Simulation summary

Task: estimate the r2SCAN result for KCl9 [Cmmm, No. 65].
Answer: volume per atom 37.1 Å³/atom

Task: estimate the PBE result for UMo3C4 [Pm-3n, No. 223].
Answer: volume per atom 12.6 Å³/atom

Q: What does PBE give for Ba2GaTaO6 [Fm-3m]?
A: The net spin moment is 0.00 μB/atom.

Task: estimate the r²SCAN+rVV10 result for KTlTeCl6 [P312, No. 149].
Answer: net spin moment 0.00 μB/atom

Q: What does r²SCAN+rVV10 give for TlAg5Se3 [P4/mbm, No. 127]?
A: The ρ is 8.44 g/cm^3, the cohesive energy is 3.10 eV/atom and the Fermi-level density of states is 0.057 per eV per atom.

Task: estimate the PBE result for Mo3CS3 [P63/m, No. 176].
Answer: ρ 5.83 g/cm^3, energy relative to competing phases 138 meV/atom and cohesive energy 5.62 eV/atom

In experiments on InCl (P213), the volume is 29.56 Å³/atom (diffraction).
Task: estimate the PBE result for indium(I) chloride [Fm-3m, No. 225].
Answer: volume per atom 33.8 Å³/atom

Task: estimate the HSE06 result for Sr3YbLu8O16 [Pm, No. 6].
Answer: net spin moment 0.00 μB/atom

Task: estimate the r2SCAN result for Hf2MnCu [P4/mmm, No. 123].
Answer: heat of formation -0.09 eV/atom

Task: estimate the r²SCAN+rVV10 result for (PH4)(HS) [P4/nmm].
Answer: volume per atom 10.9 Å³/atom

Q: What does r2SCAN give for Ba3NiS5 [P63/m]?
A: The volume per atom is 25.3 Å³/atom.

Q: What does HSE06 give for YAuO2 [P63/mmc, No. 194]?
A: The volume per atom is 16.5 Å³/atom.